Computed values

Within PET-MAD-S 1.6 (machine-learned potential), monoclinic GeSSe [Pc] is found to have an atomic volume of 26.2 Å³/atom.

Within PET-OMat-S (machine-learned potential), TiGe [F-43m] is found to have an atomic volume of 25.0 Å³/atom.

Within r2SCAN, LiH [Fm-3m] is found to have an atomic volume of 8.0 Å³/atom. Experiment gives it a volume of 8.16 Å³/atom (diffraction).

orthorhombic InGa<sub>2</sub>Al<sub>2</sub>Sb<sub>5</sub> [Imm2] (+2% biaxial strain in the (100) plane) was studied in MACE-MPA-0 (machine-learned potential), where its atomic volume equals 31.8 Å³/atom.

Mg2ZrTiO6 [I4/m] was studied in MACE-MPA-0 (machine-learned potential), where its atomic volume equals 11.8 Å³/atom.

tetragonal W<sub>2</sub>CrAlN<sub>2</sub> [P4mm] (-1% biaxial strain in the (001) plane) was studied in PBEsol, where its atomic volume equals 11.1 Å³/atom.

Mg5S4Te [I-4m2] was studied in PET-OMat-S (machine-learned potential), where its atomic volume equals 25.1 Å³/atom.

Within SevenNet-0 (machine-learned potential), Mn [Fm-3m] is found to have an atomic volume of 10.8 Å³/atom. In experiments on Mn (I-43m), the volume is 12.21 Å³/atom (298 K, diffraction).

Within PET-OMAD-S (machine-learned potential), tetragonal Al<sub>3</sub>PAs<sub>2</sub> [I-4m2] is found to have an atomic volume of 22.0 Å³/atom.

rhombohedral W<sub>3</sub>Mo [R-3m] was studied in PBEsol, where its atomic volume equals 15.6 Å³/atom.

trigonal Bi<sub>8</sub>Se<sub>3</sub>Te [P3m1] was studied in rVV10, where its atomic volume equals 33.6 Å³/atom.

t-Te (at 1.5 GPa) was studied in PBE+D3(BJ), where its atomic volume equals 30.6 Å³/atom. When Te (P3121) at ambient pressure is measured, the volume is 33.99 Å³/atom (diffraction).

Within PBEsol, alpha-cristobalite GeO<sub>2</sub> is found to have an atomic volume of 14.7 Å³/atom. When GeO2 (P42/mnm) is measured, the volume is 9.23 Å³/atom (diffraction).

tetragonal YSc<sub>4</sub>N<sub>5</sub> [I4/m] (+1% biaxial strain in the (110) plane) was studied in PET-MAD-S 1.6 (machine-learned potential), where its atomic volume equals 12.2 Å³/atom.

CsCl-type RuSi (-3% uniaxial strain along [110]) was studied in r2SCAN, where its atomic volume equals 12.3 Å³/atom.

orthorhombic Co<sub>3</sub>NiSi<sub>8</sub> [Cmmm] was studied in PBE, where its atomic volume equals 12.9 Å³/atom.

Cr4N [P-43m] was studied in PET-OMat-S (machine-learned potential), where its atomic volume equals 11.4 Å³/atom.

α-PbO2-type SnO2 [Pbcn] was studied in rigid-ion Morse (force field), where its atomic volume equals 11.8 Å³/atom. Experimentally, SnO2 (P42/mnm) has a volume of 11.92 Å³/atom (diffraction).

Hf3Nb3C2N4 [C2/m] (C2/m order with 33% unlike pairs) was studied in optB88-vdW, where its atomic volume equals 11.6 Å³/atom.

WS3 [P6/mmm] was studied in PBE+D3(BJ), where its atomic volume equals 27.4 Å³/atom.

Within PBE, monoclinic Mg<sub>2</sub>AlVO<sub>6</sub> [Cc] is found to have an atomic volume of 11.7 Å³/atom.

Within PBEsol, cubic Sr<sub>2</sub>PbSnO<sub>6</sub> [Fm-3m] is found to have an atomic volume of 14.2 Å³/atom.

Within SevenNet-0 (machine-learned potential), orthorhombic LuScO<sub>3</sub> [Pnma] is found to have an atomic volume of 12.1 Å³/atom.

Within GFN1-xTB (tight binding), trigonal InGaN<sub>2</sub> [P3m1] (-4.5% uniaxial strain along [1-100]) is found to have an atomic volume of 14.7 Å³/atom.

cubic Zn<sub>3</sub>As<sub>2</sub> [Pn-3m] was studied in PBE, where its atomic volume equals 21.2 Å³/atom. Measurements on Zn3As2 (Pn-3m) find a volume of 19.61 Å³/atom (diffraction).

Within PBE, orthorhombic Cs<sub>3</sub>NiGa<sub>4</sub> [Pmmn] is found to have an atomic volume of 38.8 Å³/atom.

Within PBE, cubic BaTaO<sub>3</sub> [Pm-3m] is found to have an atomic volume of 14.0 Å³/atom.

tetragonal Zn<sub>2</sub>SeTe [P-4m2] (-1% uniaxial strain along [110]) was studied in Stillinger-Weber (force field), where its atomic volume equals 25.6 Å³/atom.

hexagonal WPCl [P-6m2] was studied in rev-vdW-DF2, where its atomic volume equals 17.5 Å³/atom.

rutile MnF2 [P42/mnm] (+2.4% biaxial strain in the (001) plane) was studied in MACE-MPA-0 (machine-learned potential) (remark: not the ground state), where its atomic volume equals 14.4 Å³/atom. Experiment gives unstrained MnF2 (P42/mnm) a volume of 13.11 Å³/atom (diffraction).

CdZn3Te4 [Pm] was studied in SevenNet-0 (machine-learned potential), where its atomic volume equals 31.2 Å³/atom.

Within r2SCAN, cubic CsSnBr3 [Pm-3m] is found to have an atomic volume of 39.9 Å³/atom.